{"compound": "BiSbTe2", "space_group": "P3m1", "system": "-3.6% biaxial strain in the (0001) plane", "method": "PBE+D3", "mean atomic volume [A^3/atom]": 33}
{"compound": "Sc3InGaN5 (scandium indium gallium nitride)", "space_group": "I4mm, tetragonal", "method": "DFT (PBEsol)", "mean atomic volume [A^3/atom]": 11}
{"compound": "SnSi4", "space_group": "Cm", "system": "+0.5% biaxial strain in the (010) plane", "method": "WC", "mean atomic volume [A^3/atom]": 23}
{"compound": "1T-HfS2", "space_group": "P-3m1", "system": "-2% biaxial strain in the (0001) plane", "method": "DFT-LDA", "mean atomic volume [A^3/atom]": 20}
{"compound": "ordered In0.5Al0.5As", "space_group": "P-3m1, trigonal", "method": "MACE-MPA-0 (machine-learned potential)", "mean atomic volume [A^3/atom]": 21}
{"compound": "ZrMo3Fe3Si6", "space_group": "Cmm2", "method": "PET-OMat-S (machine-learned potential)", "remark": "not the ground state", "mean atomic volume [A^3/atom]": 14}
{"compound": "Fe2CoPt3Ni2", "space_group": "Pmm2", "system": "+0.5% biaxial strain in the (001) plane", "method": "EAM (force field)", "mean atomic volume [A^3/atom]": 12}
{"compound": "AgTe2Se", "space_group": "I4/mmm, tetragonal", "method": "DFT (r2SCAN)", "mean atomic volume [A^3/atom]": 26}
{"compound": "Zr-Al compound Zr3Al", "space_group": "Pm-3n, cubic", "measured": "Zr3Al (Pm-3m): volume = 21.18 Å³/atom (diffraction)", "method": "DFT (PBEsol)", "mean atomic volume [A^3/atom]": 21}
{"compound": "C40 WSi2", "measured": "WSi2 (I4/mmm): volume = 13.48 Å³/atom (diffraction)", "method": "DFT (PBEsol)", "mean atomic volume [A^3/atom]": 13}
{"compound": "Rb2SnAs2", "space_group": "Ibam", "measured": "volume = 36.15 Å³/atom (diffraction)", "method": "PET-MAD-S 1.6 (machine-learned potential)", "mean atomic volume [A^3/atom]": 37}
{"compound": "Pd", "space_group": "I4/mmm, tetragonal", "measured": "Pd (Fm-3m): volume = 14.75 Å³/atom (diffraction)", "method": "DFT (r2SCAN)", "mean atomic volume [A^3/atom]": 15}
{"compound": "SnSi2O6", "space_group": "C222", "method": "DFT (PBE)", "mean atomic volume [A^3/atom]": 17}
{"compound": "6H-SiC", "space_group": "P63mc", "system": "+4.5% biaxial strain in the (0001) plane", "measured": "unstrained SiC (6-layer polytype, P63mc): volume = 10.36 Å³/atom (diffraction)", "method": "DFT (PBEsol)", "mean atomic volume [A^3/atom]": 11}
{"compound": "W2S3Te", "space_group": "P3m1", "method": "rev-vdW-DF2", "mean atomic volume [A^3/atom]": 20}
{"compound": "InP (indium phosphide)", "space_group": "P-6m2, hexagonal", "measured": "InP (F-43m): volume = 25.27 Å³/atom (diffraction)", "method": "GFN1-xTB (tight binding)", "mean atomic volume [A^3/atom]": 21}